DFT results

crystal	space group	theory	formation energy [eV atom⁻¹]	experiment
intermetallic Cr$_2$MnAl	#216	DFT (r2SCAN)	-0.1	-
Nb2Mn3Ru	C2	DFT (r2SCAN)	-0.1	-
intermetallic Ti$_2$Pd$_4$In$_3$	#12	DFT (r2SCAN)	-0.5	-
Ba$_6$PdP$_2$ (barium palladium phosphide)	#12	r2SCAN+rVV10	-0.8	-
PrSbTe	#129	r2SCAN+rVV10	-1.4	-
Sr5In2N4	Cmce	DFT (r2SCAN)	-0.7	-
Cu2Sb	P4/nmm	AM05	0.0	formation enthalpy = -12.6 kJ/mol (298 K)
spinel tin(IV) nitride	-	LAK	0.1	-
Li$_3$Pt$_3$O$_8$ (lithium platinum oxide)	#166	DFT (r2SCAN)	-1.2	-
NiAs-type PtSn	P63/mmc	PBE0	-0.7	formation enthalpy = -117.2 kJ/mol (298 K, direct calorimetry)
Sm$_2$OS$_2$	#14	DFT (r2SCAN)	-2.9	-
delafossite CuFeO2	R-3m	r2SCAN0	-1.5	formation enthalpy = -127.3 kcal/mol (single crystal, 298 K)